Calculated properties

We ran RPBE on orthorhombic Zn<sub>2</sub>VGe<sub>2</sub> in Imm2 and found that its net magnetization is 0.52 μ_B/atom.
When Cd0.25Zn0.75O (alloy, P63mc) is measured, the band gap is 2.46 eV (film, near-band-edge luminescence). When orthorhombic ordered Cd<sub>0.25</sub>Zn<sub>0.75</sub>O in Amm2 (in the unit cell of MgZn<sub>3</sub>O<sub>4</sub>) is calculated with r²SCAN, the computed E<sub>g</sub>^dir is 0.770 eV.
We ran SCAN on hexagonal GaPb<sub>3</sub> in P6<sub>3</sub>/mmc (+1% isotropic strain within the (0001) plane) (remark: doubtful) and found that its strain energy per atom is 1.562 meV atom⁻¹.
When hexagonal Ti<sub>2</sub>SiPb in P-6m2 is calculated with PBE, the near-Fermi-level density of states (DOS, window half-width ≈ 0.2 eV) is 0.592 states/eV per atom.
When tetragonal Sr<sub>2</sub>RuNbO<sub>6</sub> in I4/m (+1.6% isotropic strain within the (001) plane) is calculated with PBEsol, the strain perpendicular to the (001) plane is -0.991 %.
When trigonal Pb<sub>5</sub>C<sub>4</sub>Ge in P3m1 (at 2 GPa) is calculated with r²SCAN+D3(BJ), the near-Fermi-level density of states (DOS, window half-width ≈ 0.2 eV) is 0.218 states/eV per atom.
In the lab, Sb (R-3m) shows a highest zone-centre phonon of 150 cm⁻¹ (at room temperature, by Raman spectroscopy, on crystalline antimony of 99.999% purity). We ran PBE on rhombohedral Sb in R-3m (-1.5% biaxial strain in the (0001) plane) (remark: without LO-TO splitting) and found that its maximum zone-center phonon frequency (no LO-TO splitting) is 153 1/cm.
We ran PBEsol on monoclinic Sc<sub>2</sub>SiGeO<sub>7</sub> in Cm and found that its computed E<sub>g</sub>^dir is 4.609 eV.
When monoclinic Sc<sub>2</sub>GeHfO<sub>7</sub> in Cm (+1% isotropic strain within the (001) plane) is calculated with r²SCAN, the unit-cell parameter a is 6.668 Å, the length of lattice vector b is 8.877 Å, the lattice parameter c is 5.193 Å, the crystal density is 5.007 g/cc, the mean nearest-neighbor separation is 1.880 Å and the minimum first-shell coordination distance d<sub>min</sub> of Ge is 1.727 Å.
As measured, LiCl (NaCl structure, Fm-3m) has a band gap of 9.4 eV. We ran MS2 on wurtzite LiCl and found that its computed band gap E<sub>g</sub> is 6.75 eV.
When orthorhombic AuCuIn in Cmcm (-1% isotropic strain within the (001) plane) is calculated with PBE, the near-Fermi-level density of states (DOS, window half-width ≈ 0.2 eV) is 0.275 states/eV per atom, the strain energy per atom is 1.507 meV atom⁻¹ and the mean in-plane stress σ<sub>∥</sub> (positive = tensile) is -1.256 GPa.
When monoclinic Au<sub>2</sub>InGaO<sub>4</sub> in C2/m is calculated with vdW-DF (remark: doubtful: it includes the strain energy of another functional's geometry), the heat of formation is -1.06 eV per atom.
We ran r²SCAN on monoclinic WTi<sub>3</sub>Si<sub>2</sub>Ge<sub>2</sub> in Pm (-1.2% isotropic strain within the (001) plane) and found that its strain energy per atom is 3.340 meV atom⁻¹ and its mean in-plane stress σ<sub>∥</sub> (positive = tensile) is -2.785 GPa.
When tetragonal MgLaScO<sub>4</sub> in I4mm (at 4 GPa) is calculated with PBEsol, the unit-cell parameter a is 3.765 Å, the lattice parameter c is 11.64 Å, the crystal density is 5.476 g/cc, the mean nearest-neighbor separation is 1.965 Å, the minimum first-shell coordination distance d<sub>min</sub> of Sc is 2.013 Å and the longest Sc–neighbour distance in the first coordination sphere is 2.013 Å.
We ran RPBE on tetragonal CuGaF<sub>2</sub>Cl<sub>2</sub> in P4mm and found that its near-Fermi-level density of states (DOS, window half-width ≈ 0.2 eV) is 0.221 states/eV per atom.
When rhombohedral Li<sub>4</sub>Ni<sub>3</sub>AlO<sub>8</sub> in R-3m is calculated with PBE+U, the maximum local spin moment is 1.420 Bohr magnetons.